Simulation summary

the ordered In₀.₂₅Al₀.₇₅P₀.₇₅As₀.₂₅ (010) surface (Cm) (4.0-Å-thick slab) was studied in r2SCAN, where its calculated minimum direct energy gap equals 2.563 eV.
Within HSE06, Al substituting for Zn (site 1 of 2) in HgZn3Te4 (Pmm2) (1 in 12) is found to have a calculated maximum bandgap in the neighbourhood of the Fermi energy of 1.306 eV and a calculated energy gap between occupied and unoccupied states of 0.000 eV.
ordered Cd₀.₅Hg₀.₅S (P4̄m2) was studied in HSE06, where its calculated energy band gap equals 1.14 eV.
Within HSE06, S-site Bi (site 2 of 2) in a sheet of Sn₃S₅Se (1/20 substitution) (remark: doubtful: it includes the strain energy of another functional's geometry) is found to have a ΔE_sub of 2.42 eV.
Rh₄CoNi₄ (I4/mmm) was studied in PET-OMat-S (machine-learned potential), where its cell volume per atom equals 12.4 Å^3/atom.
Sn-site In in chalcopyrite CdSnAs₂ (1/8 substitution) was studied in r2SCAN (remark: doubtful: the k-mesh, or the interpolation on it, may be too coarse), where its a-axis length equals 6.160 Å, its length of lattice vector c equals 11.95 Å and its relative change in mean atomic volume equals -0.497 %.
Mg-site Sc (site 2 of 2) in clinopyroxene MgGeO₃ (1/8 substitution) was studied in r2SCAN, where its a-axis length equals 9.637 Å, its b equals 8.959 Å, its length of lattice vector c equals 5.224 Å, its average distance from the impurity site to the 6 nearest atoms equals 2.128 Å and its relative change in mean atomic volume equals 2.102 %.
Within HSE06, the ordered GeS₀.₅Te₀.₅ (100) surface (P2₁/m) (5.8-Å-thick slab) (remark: doubtful: the cell's symmetry or starting geometry may have kept it from a lower structure) is found to have a calculated minimum direct energy gap of 1.421 eV.
When HgS (F-43m) is measured, the optical gap is 0.54 eV (film, absorption edge from transmission and reflection). Within HSE06, zinc blende HgS (remark: doubtful: differences from other cells or methods may come from unequal k-meshes, smearings or other settings) is found to have a calculated maximum bandgap in the neighbourhood of the Fermi energy of 0.444 eV and a calculated energy gap between occupied and unoccupied states of 0.444 eV.
A neutral Pt vacancy defect (next to 4 Ag and 8 Pt) in ZrPt₆Ag (P4/mmm) (32-site supercell, all Δμ = 0 relative to the elemental phases) was studied in LDA (remark: doubtful: it includes the strain energy of another functional's geometry), where its formation energy E_f equals 1.91 eV.
Within PBEsol, a neutral Co vacancy defect (site 1 of 2) in martensitic NbCo₂Sn (32-atom host supercell) is found to have an electronic density of states near the Fermi level (within about 0.4 eV) of 0.775 states/eV per atom, a degree of spin polarisation around E_F of -12.60 %, a net magnetic moment of the simulation cell (spin only) of 8.691 μB and a largest atomic spin magnetic moment of 0.896 μB.
the RhPt₂Cu₈ (001) surface (C2/m) (11.1-Å-thick slab) was studied in HSE06, where its work function φ equals 4.54 eV.
Within r2SCAN, a neutral Cr vacancy (site 1 of 3) in Cr3HfTi2N6 (P3m1) (48-atom cell, from the pure elements) is found to have a formation energy E_f of 1.06 eV.
Within HSE06, La3Ag2Al7 (R-3m) is found to have an electronic density of states near the Fermi level (within about 0.4 eV) of 0.328 states/eV per atom.
Within HSE06, the Rb₂SrSnTe₄ (001) surface (I4̄2m) (15.9-Å-thick slab) is found to have a specific surface energy of 0.42 J/m².
the ordered Cd₀.₂₅Zn₀.₇₅S (010) surface (Cm) (5.8-Å-thick slab) was studied in r2SCAN, where its E_vac − E_CBM equals 3.44 eV.
Within r2SCAN, Zr₂AsN (P4/mmm) is found to have an electronic density of states near the Fermi level (within about 0.2 eV) of 0.426 states/eV per atom and an average Fermi velocity of 7.589 10⁵ m/s.
the perovskite CaPbO₃ (001) surface (8.5-Å-thick slab) was studied in HISS, where its calculated minimum direct energy gap equals 2.100 eV.
Within r²SCAN+rVV10, the V₂PdAgS₄ (112̄0) surface (P3̄m1) (4.7-Å-thick slab) is found to have a work function φ of 4.91 eV.
Within r²SCAN+SOC, Ti-site Mg in TiNbSi (P31m) (1/9 substitution) is found to have an electronic density of states near the Fermi level (within about 0.4 eV) of 0.531 states/eV per atom.
A neutral Au-on-Ba antisite in BaPd2Au4 (I4/mmm) (28-atom cell) was studied in PBEsol+DMFT, where its largest long-lived d-shell local moment in the paramagnetic state equals 0.021 μB and its largest instantaneous d-electron local moment equals 0.614 μB.
Nb₂Co₈NiAl (P3m1) was studied in PBEsol, where its a-axis length equals 4.636 Å and its length of lattice vector c equals 7.506 Å.
the Sc₃S₂ (0001) surface (R3̄c) (5.8-Å-thick slab) was studied in mBEEF, where its work function φ equals 4.42 eV.
Within PBEsol, a neutral Si vacancy defect (next to 1 Ge, 1 Si and 2 Sn) in Sn₃Ge₃Si (Cm) (42-site supercell, all Δμ = 0 relative to the elemental phases) (remark: doubtful: a label or description may not fit the structure that was computed) is found to have a formation energy E_f of 1.35 eV.
The (110) surface of rock-salt PbTe (Fm-3m) (11.4 Å film) was studied in LDA (remark: doubtful: it includes the strain energy of another functional's geometry), where its specific surface energy equals 0.50 J/m².
HfZrNi₃ (Cmc2₁) was studied in LDA (remark: doubtful: it includes the strain energy of another functional's geometry), where its ΔH_f equals -0.43 eV per atom.
the Sc₂CoSi₂ (010) surface (C2/m) (7.8-Å-thick slab) was studied in MS-B86bl, where its work function φ equals 3.95 eV.
Within PBEsol, Ba₃LaO₄ (Pmn2₁) is found to have a cell volume per atom of 23.4 Å^3/atom.
Within LDA, Te-site Sb in a sheet of ZrTeS₄ (1/6 substitution) is found to have a work function φ of 6.23 eV.
Within PBEsol, the HfNiGe (010) surface (Pnma) (5.7-Å-thick slab) is found to have a work function φ of 4.44 eV.
the ordered CdSn₀.₅Si₀.₅P₂ (100) surface (I4̄) (14.4-Å-thick slab) was studied in PBEsol, where its specific surface energy equals 0.83 J/m².
Within r2SCAN, Hf-site Ni (4-fold site) in Hf₃Si₂ (P4/mbm) (1/18 substitution) is found to have a ΔE_sub of 1.61 eV.